First-principles data

| crystal | symmetry | method | remark | E_form [eV per atom] | experiment |
|---|---|---|---|---|---|
| tetragonal MoWO6 | P4cc, tetragonal | LDA | doubtful: it includes the strain energy of another functional's geometry | -2.40 | - |
| hexagonal VCrS4 | P-6m2, hexagonal | r²SCAN | doubtful: it includes the strain energy of another functional's geometry | -0.81 | - |
| trigonal Cu2MgS2Se | P3m1, trigonal | PBEsol | - | -0.50 | - |
| rhombohedral NbBSn2 | R3m, rhombohedral | PBEsol | - | 0.14 | - |
| orthorhombic GaInSb2 | C222, orthorhombic | PBEsol | - | 0.00 | - |
| hexagonal Ir6TiBaSi4 | P6/mmm, hexagonal | PBEsol | - | -0.52 | - |
| monoclinic Ga8Te2Se5S | Pm, monoclinic | PBE+D3(BJ) | - | -0.49 | - |
| SbF3 | Pm-3m | PET-MAD-S 1.6 (machine-learned potential) | - | -2.32 | SbF3 (orthorhombic, Ama2): formation enthalpy -915.5 kJ/mol (298 K) |
| tetragonal perovskite BTO | - | PBE | - | -3.10 | formation enthalpy -1660 kJ/mol (298 K, Barin's thermochemical tables) |
| Sm4Ni7Ge6 | Im-3m | PBE | - | -0.59 | - |
| rhombohedral PbSnAu2Li4 | R3m, rhombohedral | PBE | - | -0.47 | - |
| fluorite-type SnO2 | Fm-3m | r²SCAN | - | -1.62 | SnO2 (tetragonal, P42/mnm): formation enthalpy -580.7 kJ/mol, or -2.006 eV/atom (298 K) |
| wurtzite InN | P63mc | PBEsol | - | 0.00 | formation enthalpy -4.2 kcal/mol, or -0.0911 eV/atom (298 K) |
| hexagonal WMoSe4 | P-6m2, hexagonal | LDA | doubtful: it includes the strain energy of another functional's geometry | -0.66 | - |
| In3AlP2Sb2 | R3m | SCAN | doubtful: it includes the strain energy of another functional's geometry | -0.21 | - |
| monoclinic InLiBr2I2 | P2/m, monoclinic | PBE+D3(BJ) | - | -1.18 | - |
| orthorhombic GeSi3O8 | Cmmm, orthorhombic | MACE-MPA-0 (machine-learned potential) | - | -2.52 | - |
| monoclinic Bi4Se3Te3 | C2, monoclinic | PBEsol | - | -0.18 | - |
| rhombohedral InSc2YN4 | R-3m, rhombohedral | r²SCAN | doubtful: it includes the strain energy of another functional's geometry | -1.55 | - |
| tetragonal diindium pentatelluride | I4/m, tetragonal | PBEsol | - | -0.19 | In2Te5 (phase not stated): formation enthalpy -45.8 kcal/mol (298 K) |
| cubic WCs2I6 | Fm-3m, cubic | MACE-MPA-0 (machine-learned potential) | - | -0.92 | - |
| hexagonal HgMnO2 | P63/mmc, hexagonal | PBE+U | - | -1.37 | - |
| tetragonal Lu2PN | P4/mmm, tetragonal | PET-OMat-S (machine-learned potential) | - | -1.41 | - |
| cubic HfMnF6 | Fm-3m, cubic | LDA | doubtful: it includes the strain energy of another functional's geometry | -3.41 | - |